DFT results

Compound & Symmetry & Method & Result & lab value \\
\hline
InRhF6 & R-3 & r2SCAN shifted to the HSE06 gap & refractive index at long wavelengths 1.64; electronic permittivity 2.70; refractive index at 589 nm 1.67; birefringence at long wavelengths 0.018; birefringence at 589 nm 0.021; Abbe number 37 & - \\
tetragonal RbLiOsO4 & I-4, tetragonal & r2SCAN shifted to the HSE06 gap & refractive index at long wavelengths 1.83; electronic permittivity 3.34; refractive index at 589 nm 1.93; birefringence at long wavelengths 0.225; birefringence at 589 nm 0.257; onset of direct absorption at 1 per μm 2.58 eV & - \\
tetragonal Li2AgAsO4 & I-42m, tetragonal & r2SCAN shifted to the HSE06 gap & refractive index at long wavelengths 1.79; electronic permittivity 3.20; refractive index at 589 nm 1.82; birefringence at long wavelengths 0.004; birefringence at 589 nm 0.006; Abbe number 38 & - \\
K2NaZn2H5C4O14 & P21/c & r2SCAN+rVV10 shifted to the HSE06 gap & refractive index at long wavelengths 1.59; electronic permittivity 2.53; refractive index at 589 nm 1.60; birefringence at long wavelengths 0.122; birefringence at 589 nm 0.128; Abbe number 70 & - \\
monoclinic Tl4PuS4 & C2/m, monoclinic & r2SCAN+rVV10 shifted to the HSE06 gap & refractive index at long wavelengths 2.96; electronic permittivity 8.77; refractive index at 589 nm 3.17; birefringence at long wavelengths 0.110; birefringence at 589 nm 0.187; onset of direct absorption at 1 per μm 1.44 eV & - \\
tetragonal BaGa2Po4 & I422, tetragonal & r2SCAN+rVV10 shifted to the HSE06 gap & refractive index at long wavelengths 3.18; electronic permittivity 10.1; refractive index at 589 nm 4.24; birefringence at long wavelengths 0.397; birefringence at 589 nm 1.182; onset of direct absorption at 1 per μm 1.74 eV & - \\
orthorhombic boron nitride (BN) & Fmm2, orthorhombic & r2SCAN+rVV10 shifted to the HSE06 gap & refractive index at long wavelengths 1.93; electronic permittivity 3.72; refractive index at 589 nm 1.97; birefringence at long wavelengths 0.380; birefringence at 589 nm 0.411; Abbe number 35 & BN (cubic, F-43m): electronic permittivity = 4.5 (300 K); BN (hexagonal layered (hBN), P63/mmc): size of the birefringence = 0.9 (single crystal, at 250 nm, optically negative, imaging spectroscopic ellipsometry); BN (phase not stated): refractive index = 2.117 (at 589 nm, 4-coordinate polymorph) \\
KNaSiF6 & Pnma & r2SCAN shifted to the HSE06 gap & refractive index at long wavelengths 1.35; electronic permittivity 1.82; refractive index at 589 nm 1.35; birefringence at long wavelengths 0.001; birefringence at 589 nm 0.001; Abbe number 140 & - \\
Tl2NbI4Br2 & C2/m & r2SCAN+rVV10 shifted to the HSE06 gap & refractive index at long wavelengths 2.43; electronic permittivity 5.92; refractive index at 589 nm 2.71; birefringence at long wavelengths 0.095; birefringence at 589 nm 0.163; onset of direct absorption at 1 per μm 1.62 eV & - \\
monoclinic Li3AgNp2S6 & C2/m, monoclinic & r2SCAN shifted to the HSE06 gap & refractive index at long wavelengths 2.69; electronic permittivity 7.23; refractive index at 589 nm 2.67; birefringence at long wavelengths 0.353; birefringence at 589 nm 0.122; onset of direct absorption at 1 per μm 1.45 eV & - \\
orthorhombic K2Li4SbAs & Pmm2, orthorhombic & r2SCAN shifted to the HSE06 gap & refractive index at long wavelengths 2.45; electronic permittivity 6.01; refractive index at 589 nm 2.89; birefringence at long wavelengths 0.040; birefringence at 589 nm 0.258; onset of direct absorption at 1 per μm 1.95 eV & - \\
monoclinic C12H10N2O5Pb & Cc, monoclinic & r2SCAN+rVV10 shifted to the HSE06 gap & refractive index at long wavelengths 1.77; electronic permittivity 3.14; refractive index at 589 nm 1.81; birefringence at long wavelengths 0.114; birefringence at 589 nm 0.124; Abbe number 25 & - \\
cubic Ba2ScAsO6 & Fm-3m, cubic & r2SCAN shifted to the HSE06 gap & refractive index at long wavelengths 2.02; electronic permittivity 4.06; refractive index at 589 nm 2.05; Abbe number 42; onset of direct absorption at 1 per μm 5.51 eV; calculated onset above band gap 0.87 eV & - \\
SiC & P3m1 & r2SCAN shifted to the HSE06 gap & refractive index at long wavelengths 2.50; electronic permittivity 6.23; refractive index at 589 nm 2.56; birefringence at long wavelengths 0.032; birefringence at 589 nm 0.038; Abbe number 32 & SiC (hexagonal (moissanite), P63mc): refractive index = 2.65 (single crystal); SiC (phase not stated): electronic permittivity = 6.7 (table mostly at 300 K); SiC (α (4H or 6H)): size of the birefringence = 0.043 (single crystal, at 589 nm) \\
orthorhombic BiCd2O2(AsO4) & Cmc21, orthorhombic & r2SCAN shifted to the HSE06 gap & refractive index at long wavelengths 2.01; electronic permittivity 4.03; refractive index at 589 nm 2.06; birefringence at long wavelengths 0.078; birefringence at 589 nm 0.086; Abbe number 28 & - \\
tetragonal Sb2O2BrCl & P4mm, tetragonal & r2SCAN+rVV10 shifted to the HSE06 gap & refractive index at long wavelengths 2.51; electronic permittivity 6.32; refractive index at 589 nm 2.65; birefringence at long wavelengths 0.274; birefringence at 589 nm 0.320; onset of direct absorption at 1 per μm 3.62 eV & - \\
LiCdPO4 & Pna21 & r2SCAN shifted to the HSE06 gap & refractive index at long wavelengths 1.68; electronic permittivity 2.81; refractive index at 589 nm 1.69; birefringence at long wavelengths 0.010; birefringence at 589 nm 0.011; Abbe number 65 & - \\
tetragonal NdBi2O4Br & P4/mmm, tetragonal & r2SCAN shifted to the HSE06 gap & refractive index at long wavelengths 2.28; electronic permittivity 5.21; refractive index at 589 nm 2.38; birefringence at long wavelengths 0.125; birefringence at 589 nm 0.139; onset of direct absorption at 1 per μm 3.04 eV & - \\
CaLa4Cu6S10 & P-1 & r2SCAN shifted to the HSE06 gap & refractive index at long wavelengths 2.72; electronic permittivity 7.38; refractive index at 589 nm 2.97; birefringence at long wavelengths 0.092; birefringence at 589 nm 0.135; onset of direct absorption at 1 per μm 2.73 eV & - \\
Bi3BO6 & Pnma & r2SCAN shifted to the HSE06 gap & refractive index at long wavelengths 2.28; electronic permittivity 5.21; refractive index at 589 nm 2.39; birefringence at long wavelengths 0.076; birefringence at 589 nm 0.088; Abbe number 16 & - \\
triclinic C18H14BrN3O2S & P-1, triclinic & r2SCAN+rVV10 shifted to the HSE06 gap & refractive index at long wavelengths 1.90; electronic permittivity 3.60; refractive index at 589 nm 2.02; birefringence at long wavelengths 0.669; birefringence at 589 nm 0.886; onset of direct absorption at 1 per μm 3.16 eV & - \\
Li2BaZrS4 & I-42m & r2SCAN shifted to the HSE06 gap & refractive index at long wavelengths 2.19; electronic permittivity 4.82; refractive index at 589 nm 2.30; birefringence at long wavelengths 0.017; birefringence at 589 nm 0.022; Abbe number 16 & - \\
cubic Ag3TaSe4 & P-43m, cubic & r2SCAN+rVV10 shifted to the HSE06 gap & refractive index at long wavelengths 2.42; electronic permittivity 5.84; refractive index at 589 nm 2.62; onset of direct absorption at 1 per μm 2.99 eV; calculated onset above band gap 0.49 eV; onset of direct absorption at 10 per μm 3.15 eV & - \\
monoclinic bismuth selenite (Bi2(SeO3)3) & P21/c, monoclinic & r2SCAN shifted to the HSE06 gap + SOC & refractive index at long wavelengths 2.08; electronic permittivity 4.34; refractive index at 589 nm 2.15; birefringence at long wavelengths 0.027; birefringence at 589 nm 0.031; Abbe number 22 & - \\
triclinic strontium pyrovanadate & - & r2SCAN shifted to the HSE06 gap & refractive index at long wavelengths 1.93; electronic permittivity 3.73; refractive index at 589 nm 1.98; birefringence at long wavelengths 0.056; birefringence at 589 nm 0.061; Abbe number 30 & - \\
CsH2PO3Se & Cm & r2SCAN shifted to the HSE06 gap & refractive index at long wavelengths 1.72; electronic permittivity 2.96; refractive index at 589 nm 1.75; birefringence at long wavelengths 0.141; birefringence at 589 nm 0.153; Abbe number 37 & - \\
orthorhombic Rb5Au3O2 & Pbam, orthorhombic & r2SCAN+rVV10 shifted to the HSE06 gap & refractive index at long wavelengths 2.02; electronic permittivity 4.09; refractive index at 589 nm 2.16; birefringence at long wavelengths 0.048; birefringence at 589 nm 0.051; onset of direct absorption at 1 per μm 2.14 eV & - \\
rhombohedral potassium trichlorostannate (KSnCl3) & R3c, rhombohedral & r2SCAN+rVV10 shifted to the HSE06 gap & refractive index at long wavelengths 1.88; electronic permittivity 3.52; refractive index at 589 nm 1.95; birefringence at long wavelengths 0.047; birefringence at 589 nm 0.056; Abbe number 17 & - \\
rhombohedral CeBr2F & R3m, rhombohedral & r2SCAN+rVV10 shifted to the HSE06 gap & refractive index at long wavelengths 1.76; electronic permittivity 3.08; refractive index at 589 nm 1.78; birefringence at long wavelengths 0.013; birefringence at 589 nm 0.014; Abbe number 54 & - \\
monoclinic TlNpVO6 & C2, monoclinic & r2SCAN shifted to the HSE06 gap & refractive index at long wavelengths 1.93; electronic permittivity 3.71; refractive index at 589 nm 1.97; birefringence at long wavelengths 0.152; birefringence at 589 nm 0.152; Abbe number 27 & - \\
tetragonal NdMnSbO & P4/nmm, tetragonal & r2SCAN shifted to the HSE06 gap & refractive index at long wavelengths 3.11; electronic permittivity 9.68; refractive index at 589 nm 3.70; birefringence at long wavelengths 0.206; birefringence at 589 nm 0.021; onset of direct absorption at 1 per μm 1.46 eV & - \\
monoclinic TlBaPS4 & P21/m, monoclinic & r2SCAN+rVV10 shifted to the HSE06 gap & refractive index at long wavelengths 2.28; electronic permittivity 5.21; refractive index at 589 nm 2.39; birefringence at long wavelengths 0.052; birefringence at 589 nm 0.065; Abbe number 17 & - \\